Calculated properties

formula & symmetry & system & functional & remark & result & lab value \\
\hline
1T-SnSe$_2$ & P-3m1, No. 164 & - & PET-OMat-S+D3(BJ) (machine-learned potential) & - & V/N 26 Å³/atom & volume 25.74 Å³/atom (diffraction) \\
Pd$_2$GeSi & Pmn2$_1$, No. 31 & - & LDA & doubtful: it includes the strain energy of another functional's geometry & heat of formation -0.6 eV/atom & - \\
CaMgAsBr & Pmm2 & neutral As vacancy, 32-atom cell, from the pure elements & LDA & doubtful: it includes the strain energy of another functional's geometry & defect formation enthalpy ΔH$_f$ 3.2 eV & - \\
zinc-blende InN & - & - & PET-MAD-S 1.6+D3(BJ) (machine-learned potential) & - & V/N 15 Å³/atom & InN (P63mc): volume 15.39 Å³/atom (diffraction) \\
(11-20)-oriented FeCo$_2$ surface & P-6m2, No. 187 & 7.3-Å-thick slab & r²SCAN & - & largest atomic spin magnetic moment 3.123 Bohr magnetons & - \\
TaMoSe3Te & P3m1 & Sb substituting for Te, 1 in 4 & LDA & - & D(E) averaged from about 0.4 eV below to about 0.4 eV above E$_F$ 0.397 states/eV per atom & - \\
Ge$_4$SeS$_3$ & R3m, No. 160 & - & rev-vdW-DF2 & - & m$_e$* 0.48 m0 & - \\
PtNiCuAl$_3$ & P4mm, No. 99 & v$_{Pt}^{×}$ defect, 24-atom supercell, referenced to the pure elements & GGA-PBEsol & - & defect formation enthalpy ΔH$_f$ 1.5 eV & - \\
Mo$_3$Te$_5$Se & - & 2D sheet & GGA-PBEsol & - & heat of formation -0.3 eV/atom & - \\
Pb$_2$STe & R-3m, No. 166 & v$_{Te}^{×}$ defect, 28-atom supercell, referenced to the pure elements & GGA-PBE & - & defect formation enthalpy ΔH$_f$ 2.0 eV & - \\
Zr$_2$GeSiO$_8$ & Imm2, No. 44 & - & GGA-PBEsol & - & heat of formation -2.7 eV/atom & - \\
LiCoAs & P4/nmm, No. 129 & As$_{Li}^{×}$ defect, 24-atom supercell, referenced to the pure elements & GGA-PBEsol & - & defect formation enthalpy ΔH$_f$ 1.7 eV & - \\